First-principles data

formula  space group  system  theory  remark  result  experiment
zinc-blende CdTe  F-43m  -  PBE+D3(BJ)  -  direction-averaged hole mass mh (harmonic mean) 0.158 m0  hole mass = 0.63 m_e (zincblende, 300 K)
ordered In0.5Al0.5P  No. 156  (0001)-plane biaxial strain: -1.6%  PBE+SOC  -  direction-averaged hole mass mh (harmonic mean) 0.340 m0  -
YPS4  I-4  on the lattice of InPS4  GGA-PBEsol  -  direction-averaged hole mass mh (harmonic mean) 1.545 m0; elastic constant C11 45.94 GPa; elastic constant C12 29.16 GPa; elastic constant C13 25.28 GPa; elastic constant C33 10.96 GPa  -
GaScAl2N4  R-3m  -  GGA-PBEsol  -  direction-averaged hole mass mh (harmonic mean) 0.696 m0  -
FeAs2  Pnnm  +1.5% uniaxial strain along [100]  r²SCAN  doubtful  direction-averaged hole mass mh (harmonic mean) 0.689 m0  -
B1 SrO  -  (111)-plane biaxial strain: -0.5%  PBEsol+D3  -  direction-averaged hole mass mh (harmonic mean) 0.793 m0; ΔE vs. the undeformed cell 0.492 meV per atom; average in-plane stress (tensile positive) -0.969 GPa  -
defect chalcopyrite HgGa2Se4  -  -  WC  -  direction-averaged hole mass mh (harmonic mean) 0.215 m0  -
BaPb3Se4  No. 221  -  GGA-PBEsol  -  direction-averaged hole mass mh (harmonic mean) 0.137 m0; VRH shear modulus G 24.81 GPa; Hill-averaged Young's modulus 63.68 GPa; maximum zone-centre phonon frequency ω_max of the modelled cell 169.7 cm-1; ΔH_mix relative to BaSe (Fm-3m) and PbSe (Fm-3m) 22.95 meV per atom; Poisson's ratio νH in the Hill approximation 0.283  -
ZnTe  F-43m  -1.5% biaxial strain in the (110) plane  GGA-PBEsol  -  direction-averaged hole mass mh (harmonic mean) 0.197 m0; VRH shear modulus G 24.21 GPa; Hill-averaged Young's modulus 63.50 GPa; ΔE vs. the undeformed cell 4.809 meV per atom; Poisson's ratio νH in the Hill approximation 0.311  unstrained ZnTe (F-43m): shear modulus = 23.5 GPa, Young's modulus = 61.3 GPa (bulk sample, nanoindentation), Poisson's ratio = 0.31; unstrained ZnTe (zinc blende, F-43m): hole mass = 0.6 m_e (single value)
wurtzite AlN  P63mc  -  r²SCAN+D3(BJ)  -  direction-averaged hole mass mh (harmonic mean) 0.699 m0  -
AgI  F-43m  -  GFN1-xTB (tight binding)  -  direction-averaged hole mass mh (harmonic mean) 0.631 m0  -
CsAu3Te2  P-3m1  -  r²SCAN  -  direction-averaged hole mass mh (harmonic mean) 0.944 m0  -
NaTlO2  No. 166  at p = 4.5 GPa  LDA  -  direction-averaged hole mass mh (harmonic mean) 1.043 m0  -
spinel HgAl2S4  -  -  r²SCAN  -  direction-averaged hole mass mh (harmonic mean) 0.318 m0  -
cubic BaF2  Fm-3m  -  GGA-PBEsol  -  direction-averaged hole mass mh (harmonic mean) 3.605 m0; VRH shear modulus G 25.95 GPa; Hill-averaged Young's modulus 68.40 GPa; elastic constant C11 96.69 GPa; elastic constant C12 45.51 GPa; elastic constant C44 26.20 GPa  shear modulus = 25.2 GPa (295 K, Hill average of single-crystal elastic constants), Young's modulus = 65.3 GPa (single crystal, in the (111) plane, from single-crystal elastic compliances), C11 = 93.96 GPa (cubic, single crystal, 195 K), C12 = 40 GPa, C44 = 25.68 GPa (single crystal, 298 K)
zinc-blende BP  -  -  r²SCAN+D3(BJ)  -  direction-averaged hole mass mh (harmonic mean) 0.262 m0  -